Computed values

Calculations on trigonal Ni$_{2}$In$_{3}$ [P-3m1] with r2SCAN meta-GGA yield a unit-cell edge length a of 4.374 angstrom, a unit-cell edge length c of 5.310 angstrom, a ρ of 8.718 g/cm3, an average distance from each atom to its closest neighbor of 2.628 angstrom and a closest atom–atom distance of 2.626 angstrom. As measured, Ni2In3 (P-3m1) has a = 4.387, c = 5.295 Å (diffraction). Calculations on In at the Ga position ($\mathrm{In_{Ga}}$) in hexagonal Hf$_{2}$GaC [P6$_{3}$/mmc] (substituted fraction x = 1/8) with r2SCAN meta-GGA yield a unit-cell edge length a of 3.284 angstrom, a unit-cell edge length c of 14.04 angstrom, an average distance from the impurity site to the 12 nearest atoms of 3.145 angstrom and a relative change in volume per atom of 1.176 %. With r2SCAN meta-GGA, we obtain for tetragonal TaMnRh$_{6}$ [P4/mmm] a unit-cell edge length a of 5.430 angstrom and a unit-cell edge length c of 3.834 angstrom. With r2SCAN meta-GGA, we obtain for HfPt2 [I4/mmm] a unit-cell edge length a of 3.439 angstrom, a unit-cell edge length c of 8.709 angstrom, a ρ of 18.34 g/cm3, an average distance from each atom to its closest neighbor of 2.789 angstrom and a closest atom–atom distance of 2.782 angstrom.